DFT results

Crystal & Symmetry & Case & expt. & Method & Result \\
\hline
gold zinc germanide AuZnGe & No. 216 & - & - & DFT-PBEsol & lowest optical phonon frequency at Γ (imaginary shown as negative) 137.1 cm⁻¹; EPC constant λ 0.584; electron mean free path λ (300 K) 9.322 nm \\
Ti-Cu-Al compound TiCu$_2$Al & No. 225 & (110)-plane biaxial strain: -1% & unstrained TiCu2Al (Fm-3m): volume 13.66 Å³/atom (diffraction) & r2SCAN+D3(BJ)-ATM & atomic volume 13.0 Å3/atom \\
Zn$_2$SeTe & No. 122 & - & - & LDA+U & harmonic mean of the directional hole effective masses 0.251 mₑ \\
Ni-Cu-Al compound Ni$_3$CuAl$_2$ & No. 156 & - & - & DFT-PBEsol & atomic volume 12.0 Å3/atom \\